Cl3 I4 Sb3 Te1 (P3m1) by G₀W₀@r2SCAN → one-shot GW band gap 2.51 eV
lead metastannate (I4/m) by HSE → computed bandgap energy 2.71 eV [experiment: PbSnO3 (Fd-3m): band gap 2.8 eV (powder, UV-vis diffuse reflectance)]
Tb2MgIr2 (C2/c), neutral Tb vacancy by r²SCAN (remark: 4f moments left out) → total magnetic moment difference (cell with one vacancy minus perfect cell) 0.00 Bohr magnetons
yttrium aluminum nitride YAl₃N₄ (Cm) by r²SCAN → density 3.84 g/cm³, decomposition energy (negative if stable) 279 meV/atom, cohesive energy 5.70 eV/atom
titanium tin oxide TiSn₇O₁₆ (Immm) by HSE → mean atomic volume 11.8 Å^3/atom
PdCu₅Ga₂ intermetallic (Pbam), (041) surface plane by r²SCAN → γ_surf 1.25 J/m²
Sc₂Rh₃In intermetallic (P-3m1) by r²SCAN → B_0 160 GPa
strontium iridium germanide SrIr₂Ge₂ (I4/mmm) by DFT-LDA → formation energy -0.69 eV/atom
manganese cobalt silicide Mn₂Co₃Si (P-3m1) by r²SCAN → density 7.87 g/cm³, decomposition energy (negative if stable) 21 meV/atom, cohesive energy 4.59 eV/atom, density of states at the Fermi level 0.42 per eV per atom
Al2 S1 Si1 (110) (I-42d) by the study of adsorption in HSE06+D4 (starting from r2SCAN's structures) → energy of adsorption of CO from the D4-corrected HSE06 hybrid functional -0.66 eV
manganese iron boride MnFeB₃ (Cmcm) by r²SCAN → mean atomic volume 7.9 Å^3/atom
barium cadmium tantalum oxide Ba₅CdTa₃₆O₉₆ (C2) by HSE → computed bandgap energy 3.82 eV
samarium copper sulfide SmCuS₂ (P2₁/c) by r²SCAN (remark: 4f moments left out) → net magnetic moment μ 0.00 μ_B/atom
Br23 Cl1 H32 N8 Te4 (P4mm) by HSE06+D3 → formation energy -0.56 eV/atom
cerium nickel nitride Ce₂NiN₃ (Immm), (103) surface plane by r²SCAN → H adsorption energy (r2SCAN) -0.90 eV, S adsorption energy (r2SCAN) -0.95 eV, r2SCAN-calculated ΔΔE_ads(H − S) 0.05 eV
Zr5NbC5 (C2/m), interstitial H by r²SCAN → single-atom hydrogen binding energy in the host 0.77 eV, relaxation volume of one H interstitial -0.3 Å3, change in total magnetization of the cell upon insertion of one H atom 0.00 Bohr magnetons
LiAlGeSe4 (I-4) by r2SCAN+rVV10, without spin-orbit coupling, over all directions → average electron effective mass 0.55 m₀
cobalt aluminum silicide Co₂AlSi₂ (P-3m1) by GGA-PBEsol → shear modulus μ 107 GPa, Young modulus 270 GPa
beta-gallium selenide (0001) by r2SCAN+rVV10 → ionization potential (IP) 5.73 eV [experiment: GaSe (P-6m2): ionisation energy 5.4 eV (ultraviolet photoemission in ultrahigh vacuum)]
lithium tin selenide LiSn₃Se₄ (I4/mmm) by r2SCAN+rVV10 → mean atomic volume 24.5 Å^3/atom
Ag2 Hg1 Se4 Si1 (I-42m), start: HSE06 by G₀W₀@HSE06 → minimum direct G0W0 band gap (HSE06 starting point) 1.26 eV, minimum direct gap minus fundamental gap (G0W0 on HSE06) 0.05 eV
B3 aluminum phosphide by the study of doping limits (r2SCAN, against HSE06's band edges) → upper limit of the Fermi level under n-type doping, measured down from the CBM -1.05 eV, p-type pinning energy relative to the VBM -0.06 eV
calcium tin oxide Ca₇Sn₃O₂ (Cmmm), (010) surface plane by RPBE → ΔE_N (RPBE) 0.36 eV
Cu3 S2 Se2 Ta1 (110) (Cmm2) by r²SCAN → γ_surf 0.47 J/m²
CuBC4N4 (F-43m) by r²SCAN → B_0 33 GPa
O23 Pb24 Se1 (010) (Amm2) by r2SCAN+rVV10 → γ_surf 0.76 J/m²
B1 La6 N3 O6 (Cmcm), neutral V_N by r²SCAN → total magnetic moment difference (cell with one vacancy minus perfect cell) 0.00 Bohr magnetons
VW₄Mo₄ intermetallic (Fmmm) by r²SCAN → equilibrium crystal shape (ECS) elongation 1.02, flatness of the equilibrium crystal shape 1.03, weighted surface energy of the Wulff shape 3.373 J/m², energy of formation for a particle 5 nanometres in size 0.356 eV/atom, sphericity of the Wulff shape 0.96
indium aluminum nitride In₂AlN₃ (Cmc2₁) by the study of doping limits (r2SCAN+rVV10, against HSE06's band edges) → upper limit of the Fermi level under n-type doping, measured down from the CBM -1.80 eV, p-type pinning energy relative to the VBM 0.24 eV
LaMgSn₂ intermetallic (I-42m), compare: mixture by DFT-LDA → volume in the local-density approximation 25.76 Å^3/atom, LDA formation energy -0.620 eV/atom
BaAg2SiS4 (I222) by the study of doping limits (r2SCAN, against HSE06's band edges) → upper limit of the Fermi level under n-type doping, measured down from the CBM 1.37 eV, p-type pinning energy relative to the VBM -0.94 eV
rubidium indium telluride RbInTe₂ (I4/mcm) by r2SCAN+rVV10 → density 5.27 g/cm³, decomposition energy (negative if stable) -83 meV/atom, cohesive energy 3.02 eV/atom